Computed values

rhombohedral BaLa2SnO6 (R3) was studied in DFT-PBEsol, where its theoretical electronic band gap equals 3.15 eV.
Experiment gives SrPtAs (P63/mmc) a band gap of 0 eV (a metal, no gap). hexagonal SrPtAs (P63/mmc) was studied in OFR2, where its theoretical electronic band gap equals 0.00 eV.
When unstrained BAs (cubic (zinc blende), F-43m) is measured, the band gap is 1.82 eV (single crystal, 300 K, UV-visible absorption). Within DSH, cubic BAs (+2% uniaxial deformation along [001]) is found to have a theoretical electronic band gap of 1.71 eV.
tetragonal MnRh2Al3 (P4/mmm) was studied in optB88-vdW, where its theoretical electronic band gap equals 0.00 eV.
orthorhombic Pt3PdSi2 (C222) was studied in HSE12s, where its theoretical electronic band gap equals 0.00 eV.
Within B1WC, monoclinic GaSn3C3N (Pm) is found to have a theoretical electronic band gap of 1.47 eV.
Within DFT-r2SCAN, orthorhombic LiNi2AsP (Cmcm) is found to have a theoretical electronic band gap of 0.00 eV.
Experiment gives GeO2 (rutile, P42/mnm) a band gap of 4.68 eV (10 K, optical absorption). orthorhombic GeO2 (Ibam) was studied in r2SCAN+D3(BJ), where its theoretical electronic band gap equals 4.05 eV.
tetragonal Cs2SrMgBi2 (P-4m2) was studied in AM05, where its theoretical electronic band gap equals 0.64 eV.
In experiments on unstrained Si (4-layer polytype, P63/mmc), the band gap is 1.2 eV (optical transmission). hexagonal diamond Si (P63/mmc) (+1.5% biaxial strain in the (0001) plane, other dimensions held) was studied in DFT-PBEsol, where its theoretical electronic band gap equals 0.31 eV.
Experimentally, unstrained LiNbO3 (ferroelectric, R3c) has an optical gap of 3.78 eV (direct, optical absorption). Within HISS, ferroelectric LiNbO3 (strained +2.4% in shear between [0001] and [1-100]) is found to have a theoretical electronic band gap of 5.78 eV.
rhombohedral Cd3Zn4S7 (R3m) was studied in GW (G0W0 from r2SCAN), where its theoretical electronic band gap equals 2.49 eV.
Within DFT-HSE06, cubic ZnCuSi (F-43m) is found to have a theoretical electronic band gap of 0.00 eV.
As measured, Zr3N4 (cubic Th3P4 type, I-43d) has a band gap of 1.6 eV (direct; spectroscopy combined with theory, soft X-ray spectroscopy). Zr3N4 (R-3m) was studied in HISS, where its theoretical electronic band gap equals 2.34 eV.
rhombohedral CuHfAs2 (R-3m) was studied in DFT-HSE06, where its theoretical electronic band gap equals 0.00 eV.
monoclinic Ba2InSi3 (Cm) (constrained to the Ba2InGa3 lattice) was studied in HSEsol, where its theoretical electronic band gap equals 0.00 eV.
Within HISS, orthorhombic Nb5Cr (Cmmm) (under 10 GPa) is found to have a theoretical electronic band gap of 0.00 eV.
Experiment gives unstrained BN (P-6m2) an optical gap of 6.04 eV (deep-UV cryogenic micro-photoluminescence of the exciton). Within rVV10, hexagonal BN (P-6m2) (-1.5% uniaxial deformation along [1-100]) is found to have a theoretical electronic band gap of 4.29 eV.
Within mBEEF, trigonal TiMo3Se2Te6 (P3m1) (-1% uniaxial deformation along [1-100]) is found to have a theoretical electronic band gap of 0.00 eV.
monoclinic Hf3Fe2CoPt6 (C2/m) was studied in HISS, where its theoretical electronic band gap equals 0.00 eV.
tetragonal LiAuMoO4 (I-4) was studied in DFT-PBEsol, where its theoretical electronic band gap equals 1.47 eV.
V6AlSn (Pm-3) was studied in DFT-PBEsol, where its theoretical electronic band gap equals 0.00 eV.
tetragonal ScInN2 (I41/amd) (under 10 GPa) was studied in DD-RSH-CAM, where its theoretical electronic band gap equals 2.72 eV.
monoclinic CaN2Cl2 (C2/m) ((001)-plane biaxial strain: +0.8%) was studied in vdW-DF-cx, where its theoretical electronic band gap equals 5.21 eV.